ZnSe by GGA-PBE -> theoretical Eg (direct) 1.122 eV; vs expt.: band gap 2.7 eV (zincblende, 298 K)
2H-GaP by vdW-DF-cx (remark: without LO-TO splitting) -> highest Γ-point phonon frequency 363 cm⁻¹; vs expt.: GaP (zinc blende, F-43m): highest zone-centre phonon 367.3 cm⁻¹ (300 K, Raman scattering)
orthorhombic tridymite (SiO₂) (C222₁, No. 20), shear strain of +2.25% between the [001] and [010] directions by PBE0@PBE -> theoretical VBM–CBM gap 8.04 eV; vs expt.: unstrained SiO2 (quartz, P3121): band gap 9.0 eV (approximate)
La₂CuVS₆ (Fm-3m, No. 225) by SevenNet-0 (machine-learned potential) -> frequency of the lowest Γ-point optical mode (negative values denote imaginary frequencies) -132.1 cm⁻¹
ZrSnSe₄, two-dimensional (2D) nanosheet, +1.5% equibiaxial in-plane strain by HSE -> electron affinity 6.09 eV
ordered PbZr₀.₅Ti₀.₅O₃ (Pmm2, No. 25), shear strain of +4.5% between the [001] and [100] directions by GGA-PBE -> energy difference ΔE with respect to the unstrained lattice 1.469 meV per atom, tangential stress 1.160 GPa
Li₃Ti₈O₁₆ (P-4m2, No. 115) by GGA-PBEsol -> lattice constant a 5.909 Å, cell length c 8.353 Å, theoretical density 3.756 g/cm^3, mean distance to the closest neighbouring atom 1.965 Å, shortest center-to-vertex distance in the Ti coordination polyhedron 1.939 Å, maximum distance from Ti to its first-shell neighbors 2.012 Å
vacancy-ordered double perovskite Cs₂SnBr₆ (Fm-3m, No. 225) by r²SCAN -> theoretical VBM–CBM gap 1.82 eV
altaite (PbTe) by PET-MAD-S 1.6 (machine-learned potential) -> Voigt–Reuss–Hill shear modulus 19.99 GPa, isotropic Young's modulus in the Voigt–Reuss–Hill (VRH) scheme 51.13 GPa, elastic stiffness constant C11 104.4 GPa, elastic stiffness constant C12 5.65 GPa, elastic stiffness constant C44 9.76 GPa, VRH Poisson's ratio 0.279; vs expt.: shear modulus 21.1 GPa (300 K, ultrasonic pulse-echo), Young's modulus 58 GPa, C11 107.95 GPa (single crystal, 303.2 K), C12 7.64 GPa (altaite, 298 K), C44 13.43 GPa (rock salt, 300 K), Poisson's ratio 0.27 (cubic, polycrystal, 293 K, isotropic average from single-crystal data)
CdAl₂SnO₆ (P-6m2, No. 187) by rev-vdW-DF2 -> density of states within about 0.2 eV of the Fermi energy 0.104 states/eV per atom
cristobalite-type BPO4 (I-4), +2.25% biaxial strain in the (001) plane, other dimensions held by GGA-PBEsol (remark: without LO-TO splitting) -> highest Γ-point phonon frequency 1105 cm⁻¹
Cu₄TiS₄ (I-42m, No. 121) by GGA-PBEsol -> average electron effective mass 0.80 m0